Simulation summary

LaCuOSe (P4/nmm) by r2SCAN → E_f -2.26 eV/atom
Ga3Al2Sb5 (Imm2) by PET-OMAD-S (machine-learned potential) → volume per atom 28.8 Å³/atom
chalcopyrite CdGeAs2 (I-42d), (110) surface, 8.6 Å film by HSE06 → calculated VBM–CBM gap 1.24 eV [observed: bulk CdGeAs2 (I-42d): band gap = 0.57 eV]
ScAlN2 (P4/mmm) by HSE06 → calculated VBM–CBM gap 1.83 eV
pyrochlore Y2Ge2O7, Bi-for-Ge substitution (Bi_Ge), 1 out of 8 by LDA (remark: doubtful: it includes the strain energy of another functional's geometry) → substitution energy E_sub 4.09 eV
Sc4IrCuZn2 (R-3m) by r2SCAN → lattice constant a 4.629 angstrom, c-axis length 22.67 angstrom
InAl2GaAs3Sb (Cm), (010) surface, film 8.3 angstroms in thickness by r2SCAN → average nearest-neighbor distance 2.487 angstrom, slab thickness d between the centres of the outermost atoms 6.993 angstrom, smallest interatomic separation 2.422 angstrom
LaAl2Ge2 (P-3m1), Sb-for-Ge substitution (Sb_Ge), 1 out of 12 by PBE → density of states within about 0.4 eV of the Fermi energy 0.384 states/eV per atom
Al6AsP2Sb3 (P31m) by PW91 (remark: doubtful: it includes the strain energy of another functional's geometry) → energy relative to the composition-weighted average of Al2AsSb and Al2PSb in their P3m1 forms -1.159 meV/atom
MgSnO2 (Pm), In-for-Mg substitution (In_Mg) (site 2 of 3), 1 out of 6 by PBEsol+D3(BJ) (remark: doubtful: it includes the strain energy of another functional's geometry) → substitution energy E_sub 3.42 eV
Ga2AlSbAs2 (Imm2), (100) surface, film 6.2 angstroms in thickness by revTPSS (remark: doubtful) → work function Φ 4.82 eV
CuAl5 (Cmmm), neutral vacant Al site (Va_Al) (site 3 of 3), in the aluminum-rich limit, using a cell of 36 atoms by SevenNet-0 (machine-learned potential) → formation energy E_f 0.26 eV
C15 HfFe2 (Fd-3m) by SCAN → density of states within about 0.4 eV of the Fermi energy 0.498 states/eV per atom, DOS spin polarization near EF -10.70 %, largest single-site spin moment (m_max) 2.346 μB
Pb2SnGeCl8 (Pm) by PET-OMat-S (machine-learned potential) → volume per atom 30.3 Å³/atom
RbKBaSr5 (Amm2) by r2SCAN → density of states within about 0.4 eV of the Fermi energy 1.215 states/eV per atom, energy relative to the composition-weighted average of RbKBa6 and RbKSr6 in their P-6m2 forms 0.458 meV/atom
rock-salt LiBr (Fm-3m), (001) surface, 13.8 Å film by HSE06@PBE → EA 1.41 eV